| Formula | Symmetry | Theory | Result | observed |
|---|---|---|---|---|
| CaMg3CdTe5 | P21 | HSE06 | calculated minimum direct energy gap 3.06 eV; calculated band gap in the presence of spin-orbit coupling 2.81 eV | - |
| monoclinic thallium metaphosphate | P2_1/c | HSE06 | calculated minimum direct energy gap 5.45 eV; calculated band gap in the presence of spin-orbit coupling 5.14 eV; theoretical density 5.16 g/cm^3; energy above the convex hull of competing phases -115 meV atom⁻¹ | - |
| tetragonal AgCuGaInS4 | I-4 | HSE06 | calculated minimum direct energy gap 1.63 eV | - |
| pseudowollastonite-type barium germanate | - | HSE06 | calculated minimum direct energy gap 5.47 eV; theoretical density 4.67 g/cm^3; energy above the convex hull of competing phases -57 meV atom⁻¹ | BaGeO3 (hexagonal): density 4.73 g/cm³ |
| tetragonal Ag2CuPSe4 | I-4 | HSE06 | calculated minimum direct energy gap 1.41 eV; calculated band gap in the presence of spin-orbit coupling 1.34 eV; theoretical density 5.49 g/cm^3; energy above the convex hull of competing phases 9 meV atom⁻¹ | - |
| FeIn2GaO6 | R3 | r²SCANh | calculated minimum direct energy gap 3.14 eV; theoretical density 6.71 g/cm^3; energy above the convex hull of competing phases 56 meV atom⁻¹ | - |
| monoclinic hafnium tin oxide (Hf3Sn2O8) | P2_1/c | HSE06 | calculated minimum direct energy gap 3.20 eV; calculated band gap in the presence of spin-orbit coupling 3.00 eV | - |
| orthorhombic BaCaFN | Pmmn | HSE06 | calculated minimum direct energy gap 2.43 eV; calculated band gap in the presence of spin-orbit coupling 2.30 eV; theoretical density 4.10 g/cm^3; energy above the convex hull of competing phases 33 meV atom⁻¹ | - |
| cubic protactinium iridium silicide (PaIrSi) | F-43m | HSE06 | calculated minimum direct energy gap 1.05 eV; calculated band gap in the presence of spin-orbit coupling 0.46 eV | - |
| orthorhombic Bi2Ca7O6Si | Ccce | HSE06 | calculated minimum direct energy gap 1.85 eV | - |
| monoclinic ordered Ga0.5Al1.5O3 | Cm | HSE06 | calculated minimum direct energy gap 4.78 eV | Ga0.5Al1.5O3 (alloy, R-3c): band gap 7.88 eV (film, XPS energy-loss onset) |
| trigonal thallium tungsten oxide (Tl2WO6) | P321 | HSE06 | calculated minimum direct energy gap 2.36 eV | - |